Pt2Be in I4/mcm by PBE -> cell volume per atom 12.9 Å³ per atom
Ga2SnO4Cl2 in C2/m by r2SCAN+rVV10 -> cell volume per atom 15.1 Å³ per atom
TaTe2I2 in P-1 by r2SCAN+rVV10 -> cell volume per atom 33.3 Å³ per atom
Tl8Sm7InSe16 in P2/m, spin-restricted by r2SCAN+rVV10 -> cell volume per atom 29.4 Å³ per atom
Ra3W2O9 in P63/mmc by r2SCAN -> cell volume per atom 15.8 Å³ per atom
BaAuGa in P213 by r2SCAN -> cell volume per atom 28.2 Å³ per atom
Ti2GaC MAX phase by r2SCAN -> cell volume per atom 13.6 Å³ per atom
NpO3 in R-3c by r2SCAN -> cell volume per atom 16.9 Å³ per atom
RbInW2O8 in P-3m1 by r2SCAN -> cell volume per atom 18.9 Å³ per atom [measured: volume 18.70 Å³/atom (diffraction)]
Lu2Ir2B8H in Pm, spin-restricted by r2SCAN -> cell volume per atom 9.4 Å³ per atom
L12 PtAu3 in Pm-3m by r2SCAN+rVV10 -> cell volume per atom 16.6 Å³ per atom
ScIr3B4 in P63/m by r2SCAN -> cell volume per atom 10.8 Å³ per atom [measured: volume 10.69 Å³/atom (diffraction)]
MgB2H2F6 in P-3 by r2SCAN -> cell volume per atom 11.6 Å³ per atom
Pb5Bi3Te10 in P-3m1 by r2SCAN -> cell volume per atom 35.6 Å³ per atom
MgInCl3 in R-3 by r2SCAN+rVV10 -> cell volume per atom 27.4 Å³ per atom
ErBe2Si2 in I4/mmm by r2SCAN -> cell volume per atom 14.4 Å³ per atom
HgIBr in Pmmn by rev-vdW-DF2 -> cell volume per atom 36.8 Å³ per atom
PbZnCl6 in C2 by r2SCAN+rVV10 -> cell volume per atom 25.4 Å³ per atom
ErNiSb2 in P4/nmm by r2SCAN -> cell volume per atom 21.7 Å³ per atom
RuIr2Si2 in P-3m1 by r2SCAN -> cell volume per atom 14.0 Å³ per atom
AlHF2 in C2/c by r2SCAN+rVV10 -> cell volume per atom 9.9 Å³ per atom
NiBe2 in I4/mmm by PBE -> cell volume per atom 8.6 Å³ per atom
KZr4Se5 in P63/mmc by r2SCAN -> cell volume per atom 21.9 Å³ per atom
ZnBeS2 in I-42d by r2SCAN -> cell volume per atom 16.8 Å³ per atom
CsTl3Cl4 in I4mm by r2SCAN+rVV10 -> cell volume per atom 29.6 Å³ per atom
InGaS3 in P-3m1 by HSE06+D3 -> cell volume per atom 21.5 Å³ per atom
Pd3Tl2S2 in R-3m by r2SCAN+rVV10 -> cell volume per atom 19.7 Å³ per atom
BaCo2Ge2 in I4/mmm by PBE -> cell volume per atom 19.8 Å³ per atom
TiSiSe in Pnma by r2SCAN+rVV10 -> cell volume per atom 16.3 Å³ per atom
LiMgPO4 in Cmcm by r2SCAN -> cell volume per atom 9.7 Å³ per atom [measured: LiMgPO4 (Pnma): volume 10.05 Å³/atom (diffraction)]
Zr2Sn2S7 in R-3m by r2SCAN+rVV10 -> cell volume per atom 23.0 Å³ per atom
NaBH3 in P63mc by r2SCAN -> cell volume per atom 9.9 Å³ per atom